When BiPbF₇ (space group P1̄) is calculated with HISS, the theoretical minimum direct band gap is 3.313 eV and the directionally averaged hole effective mass (harmonic mean) is 2.142 mₑ. When BeZnSiGeAs4 (space group P1) is calculated with DFT-HSE06, the volume is 20.7 Å³/atom. When ScAgNiGa (space group P-6m2) is calculated with DFT (LDA), the density of electronic states g(E) within roughly 0.2 eV on either side of the Fermi level is 0.543 states/eV per atom. We ran DFT-HSE06 on MnSnS4 (space group P2/m) (spins alternating (100) planes) and found that its magnetic moment is 0.00 Bohr magnetons per atom. When HfZr2VN4 (space group C2) (no spin) is calculated with r2SCAN+rVV10, the theoretical E_g is 0.00 eV. We ran DFT-r2SCAN on Y2ScIrAl3Sn2 (space group Amm2) (on the lattice of Y2ScIrGa3Sn2) and found that its theoretical E_g is 0.00 eV. When IrAl8 (space group I4/mmm) is calculated with PET-OMat-S (machine-learned potential) (remark: doubtful: the cell is unstable against strain in DFT), the single-crystal elastic constant C44 is 16.76 GPa and the ν_H is 0.407. When TiNb₂Mo (space group Immm) is calculated with MACE-MPA-0 (machine-learned potential) (remark: without LO-TO splitting), the top zone-centre optical mode is 223 cm⁻¹. We ran DFT-PBEsol on BaNb₂O₆ (barium metaniobate) (space group Pmma) (+1.2% equibiaxial strain in (001)) and found that its volume is 14.2 Å³/atom. When unstrained BaNb2O6 (P21/c) is measured, the volume is 13.86 Å³/atom (diffraction). We ran r2SCAN+rVV10 on Si₉C₇ (space group P3m1) (under an applied pressure of 8 GPa) and found that its volume is 10.5 Å³/atom. We ran MS2 on KGaSe₂ (space group I4̄2d) and found that its conduction-band effective mass is 0.33 mₑ. When Na₂SrSe₂ (space group P3̄m1) is calculated with PBEsol+D3(BJ), the directionally averaged hole effective mass (harmonic mean) is 1.256 mₑ. We ran PBEsol+SOC on Ge9Sn (space group I-4) and found that its density of electronic states g(E) within roughly 0.2 eV on either side of the Fermi level is 0.017 states/eV per atom. When Nb₃SnGe₅ (space group C2) (same cell size and shape as V₃SnGe₅) is calculated with SOGGA11, the density of electronic states g(E) within roughly 0.2 eV on either side of the Fermi level is 0.392 states/eV per atom. When VMoP₂ (space group P3̄m1) is calculated with DFT (LDA) (remark: doubtful: it includes the strain energy of another functional's geometry), the energy relative to the ordered P63/mmc structure is 37.63 meV per atom. When MnAl₁₂ (space group Im3̄) (under an applied pressure of 20 GPa) is calculated with OFR2, the volume is 13.5 Å³/atom.